Simulation summary

According to optB86b-vdW, TaWCN (space group No. 156) (remark: doubtful: it includes the strain energy of another functional's geometry) has a formation enthalpy of -0.5 eV per atom.

At the r2SCAN level, TlGaF4 (space group No. 119) shows a hole effective mass mh* harmonically averaged over directions of 1.334 m0, a G_Hill of 10.02 GPa, an isotropic Young's modulus in the Voigt–Reuss–Hill (VRH) scheme of 26.77 GPa, an elastic tensor component C11 of 47.82 GPa and an elastic tensor component C12 of 15.30 GPa.

As measured, SrTiO3 (Pm-3m) has a smallest direct gap of 3.74 eV (photoelectrolysis quantum efficiency). According to RPBE, cubic SrTiO3 (space group Pm-3m) (started as Pm-3m) has a calculated lowest direct bandgap of 2.277 eV.

At the PBEsol level, a two-dimensional crystal of HSnPO3 (εyy = +2.25%, other strain components zero, y in-plane and ⊥ shortest lattice vector) shows a hole effective mass mh* harmonically averaged over directions of 1.451 m0, an energy difference ΔE with respect to the unstrained lattice of 0.044 meV atom⁻¹ and an in-plane uniaxial stress (+ tensile, − compressive) of 0.291 N/m.

According to r2SCAN, TiAl3C3 (space group No. 194) (+2% biaxial strain parallel to (0001)) (remark: doubtful: the average over energy may be far from the value at the Fermi level itself, and can even change the other way) has an electronic DOS in a window of about ±0.4 eV centered on the Fermi energy of 0.229 states/eV per atom.

At the HSE06@PBE level, GaBiO4 (space group No. 152) (-3% biaxial strain parallel to (0001)) shows a calculated lowest direct bandgap of 2.273 eV.

At the r2SCAN+D3(BJ) level, SrCa2F6 (space group I4/mmm) (-1% biaxial strain in the (001) plane) (remark: without LO-TO splitting) shows an ω_max(Γ) of 424 cm-1.

At the SevenNet-l3i5 (machine-learned potential) level, Pb2ZrTiO6 (space group No. 160) shows an E − E(Pmm2) of 4.83 meV atom⁻¹.

At the PET-OMat-S (machine-learned potential) level, Zr4LiAlC2 (space group No. 187) shows an elastic tensor component C44 of 12.57 GPa.

According to r2SCAN+rVV10, δ-TaN (space group No. 225) has an electronic DOS in a window of about ±0.2 eV centered on the Fermi energy of 0.395 states/eV per atom.

At the MACE-MPA-0 (machine-learned potential) level, WMoO6 (space group No. 99) (-0.8% uniaxial deformation along [100]) shows an energy difference ΔE with respect to the unstrained lattice of 0.540 meV atom⁻¹ and a longitudinal stress in uniaxial tension (+) or compression (−) of -1.467 GPa.

According to revTPSS, BaCaVO4 (space group I4mm) has a total magnetic moment per atom of 0.1 μB/atom.

At the MACE-MPA-0 (machine-learned potential) level, IrCoCuAl (space group No. 216) shows a min. optical phonon freq. at Γ (imag. as negative) of 151.8 cm-1.

At the PBE level, InBP2 (space group No. 160) (-2.4% biaxial strain parallel to (0001)) shows an electronic DOS in a window of about ±0.2 eV centered on the Fermi energy of 0.154 states/eV per atom, an average Fermi velocity of 3.922 10⁵ m/s, an energy difference ΔE with respect to the unstrained lattice of 9.550 meV atom⁻¹ and an avg. in-plane stress (+ = tension) of -3.160 GPa.

At the AM05 level, NaLiMn2S4 (space group No. 25) (+1% biaxial strain parallel to (001)) (remark: not the ground state) shows a calculated Eg of 0.0 eV.

At the PET-OMat-S (machine-learned potential) level, WHf2SiO8 (space group No. 44) (remark: without LO-TO splitting) shows an ω_max(Γ) of 806 cm-1.

At the PET-OMAD-S (machine-learned potential) level, Ba4BiAs (space group No. 63) (+1.5% biaxial strain parallel to (100)) shows a mean atomic volume of 41 Å^3/atom.

According to PBE, VRe2Sn (space group Ama2) has a total density of states (TDOS) at EF of 0.847 states/eV per atom.

In experiments on LaFeO3 (orthorhombic perovskite, Pnma), the saturation moment per atom is 0.0088 μB (single crystal, in a saturating field, weak ferromagnetic moment of canted antiferromagnet, bulk). According to r2SCAN, LaFeO3 (space group No. 221) has a total magnetic moment per atom of 0.8 μB/atom.

In experiments on unstrained Ga (Cmce), the volume is 19.47 Å³/atom (diffraction). At the PET-OMAD-S (machine-learned potential) level, Ga (space group Cmce) (-3% biaxial strain in the (001) plane) shows a mean atomic volume of 18 Å^3/atom.

According to PET-OMat-S (machine-learned potential), GaSi3 (space group No. 225) has a formation enthalpy of 0.5 eV per atom.

According to MACE-MPA-0 (machine-learned potential), HfWN2 (space group No. 187) has a mean atomic volume of 11 Å^3/atom.

When C (Fd-3m) is measured, the volume is 5.67 Å³/atom (diffraction). According to r2SCAN, cubic diamond (C) has a mean atomic volume of 6 Å^3/atom.

Experiment gives KTaO3 (Pm-3m) a band gap of 3.5 eV (n-type). At the GW (G0W0 from LDA) level, perovskite KTaO3 shows a calculated Eg of 3.6 eV.

As measured, BiFeO3 (perovskite) has a saturation moment per atom of 0.01 μB (in a saturating field, 5 K, weak ferromagnetism of canted antiferromagnet, epitaxial film, SQUID magnetometry). At the rev-vdW-DF2 level, tetragonal BiFeO3 (+3% biaxial strain parallel to (001)) shows a total magnetic moment per atom of 0.0 μB/atom.

According to PBE+D3(BJ), CuGaS2 (space group No. 123) has an electronic DOS in a window of about ±0.2 eV centered on the Fermi energy of 0.372 states/eV per atom and an average Fermi velocity of 7.048 10⁵ m/s.

At the PBE0 level, InCl3 (space group No. 14) shows a calculated lowest direct bandgap of 5.089 eV.

According to PBE, MgZn4SeTe4 (space group No. 44) has an electron effective mass of 0.10 m0.

Experiment gives Sr2NCl (R-3m) a volume of 22.81 Å³/atom (diffraction). According to PBE, Sr2NCl (space group No. 166) has a mean atomic volume of 24 Å^3/atom.

At the PBEsol level, Ge2SSe (space group No. 166) shows a mean atomic volume of 20 Å^3/atom.

According to HSE06@PBE, Pb2AlTaO6 (space group No. 123) (biaxially strained by +1% in the (001) plane, cell otherwise fixed) has a calculated lowest direct bandgap of 3.005 eV.

At the PBEsol level, Ni3Pd3In2 (space group No. 160) (pressure: 3 GPa) shows a mean atomic volume of 14 Å^3/atom.